First-principles data

compound & symmetry & case & theory & remark & result & lab value \\
\hline
MgMnSe2 & P4/mmm & at 10 GPa & HSE06 & not the ground state & mean atomic volume 18.3 A^3/atom & - \\
Cu2MnGa & Fm-3m & - & r2SCAN+SOC & - & near-Fermi-level density of states (DOS, window half-width ≈ 0.2 eV) 0.294 states/eV per atom; maximum site-projected spin moment 3.842 μ_B; largest orbital moment magnitude on any atom 0.004 μ_B & - \\
ST12 germanium & - & -0.5% biaxial strain in the (001) plane & r²SCAN & - & mean atomic volume 20.7 A^3/atom & unstrained Ge (P43212): volume = 20.45 Å³/atom (diffraction) \\
ZrTa$_{2}$Mo$_{2}$C$_{5}$ & C2/m, No. 12 & +3% biaxial strain in the (100) plane & PET-OMat-S (machine-learned potential) & - & mean atomic volume 11.8 A^3/atom & - \\
B20 manganese silicide & - & +1% biaxial strain in the (110) plane & LDA & - & total magnetic moment per atom 0.38 Bohr magnetons per atom & unstrained MnSi (B20, P213): saturation moment per atom = 0.2 μB (spontaneous moment per Mn; helimagnetic in zero field) \\
Sr$_{4}$Ni$_{3}$Sb & Pmm2, No. 25 & - & r2SCAN+rVV10 & - & mean atomic volume 27.5 A^3/atom & - \\
antiperovskite Ca$_{3}$SnO & Pm$\bar{3}$m, No. 221 & +0.75% biaxial strain in the (110) plane & QSGW & - & computed minimum direct band gap 0.786 eV & - \\
V$_{6}$WPd & Cmmm, No. 65 & - & SOGGA & - & near-Fermi-level density of states (DOS, window half-width ≈ 0.4 eV) 0.915 states/eV per atom & - \\